Computed values

formula	space group	case	method	remark	computed band gap [eV]	measured
Y₂C electride(112̄0) surface	-	10.7 Å film	hybrid DFT (HSE06)	-	0.00	bulk Y2C (R-3m): band gap 0 eV (metallic, no gap)
TiMn₂S₄	No. 8	-	hybrid DFT (HSE06)	-	0.00	-
Ga₂Te₅	No. 2	-	r²SCAN0	-	1.58	Ga2Te5 (I4/m): smallest direct gap 1.36 eV (film, optical absorption corrected for scattering)
Sn₆Cu₅Co(112̄0) surface	No. 148	10.6 Å film	hybrid DFT (HSE06)	-	0.00	-
Hf3SiC	Cmcm	(110) surface, 13.0 Å film	r²SCAN+SOC	-	0.00	-
CeTeCl	No. 129	-	GAM	-	0.00	-
Hf6In2N	P-3m1	-	HISS	-	0.00	-
Ga₂ZnS₂Te₂	No. 1	-	hybrid DFT (HSE06)	-	2.27	-
AlB2	-	(11-20) film, about 8 Å thick, with Cd for the outermost Al	DFT (r2SCAN)	-	0.00	-
O3-CoO₂	-	-	HSE06+D3(BJ)	doubtful	2.39	-
NbTaO₅	No. 8	-	OFR2	doubtful: it relaxed to a cell whose proportions differ from the given one's by over 8%	2.85	-
Zr3Pd2In	P4/mmm	(110) surface, 4.4 Å film	PBEsol+DMFT	-	0.00	-
Ni₄YAs₂	No. 136	-	SOGGA	-	0.00	-
Co₂Ge(001) surface	No. 129	11.7 Å film	hybrid DFT (HSE06)	-	0.00	bulk Co2Ge (hexagonal, P63/mmc): band gap 0 eV (metallic, no gap)
AlBiB₂O₆	No. 5	-	GW (G₀W₀@PBEsol)	-	6.26	-
Nb₂Cu₃O₈(010) surface	No. 2	9.6 Å film	hybrid DFT (HSE06)	not the ground state; doubtful	0.50	Nb2Cu3O8 (P-1): band gap 2.5 eV (film, 145 nm, 295 K, UV-vis absorption edge)
InZr₄GeN₂(112̄0) surface	No. 187	8.1 Å film	HISS	-	0.00	-
NiPt₄RuSi₄	No. 6	-	HISS+SOC	-	0.00	-
AuLa₄Br₅(010) surface	No. 12	6.1 Å film	DFT (PBEsol)	-	0.00	-
InAg₆SrBa	No. 156	-	DFT (r2SCAN)	-	0.00	-
Ga₄Co₄CaSr	No. 22	-	DFT (PBEsol)	-	0.00	-
RuCo5Al6	Cmmm	-	BEEF-vdW	-	0.00	-
TlCl₃	No. 12	-	HSE06+D3	-	3.50	-
InAlBi2	I-42d	-	DFT (PBEsol)	-	0.00	-
Al₅Rh₄Ru	No. 123	-	optPBE-vdW	-	0.00	-
InCd₂CuS₄	No. 121	-	vdW-DF3-opt1	-	0.18	-
CoCu4Al5	C2/m	-	r²SCAN+rVV10	-	0.00	-
cubic Mg₂Ge	-	-	DFT-LDA	doubtful: the gap is so narrow that the bands may be crossed or inverted	0.09	band gap 0.57 eV
NiCo₅Fe₆	No. 164	-	PBEsol+SOC	-	0.00	-
Bi₂AgO₃F(010) surface	No. 11	5.3 Å film	DFT (PBEsol)	-	1.78	-
ordered Mg₀.₅Hg₀.₅Te(100) surface	No. 31	6.9 Å film	HISS+SOC	-	2.36	-
ZnScMg₂(100) surface	No. 139	11.3 Å film	DFT (r2SCAN)	-	0.00	-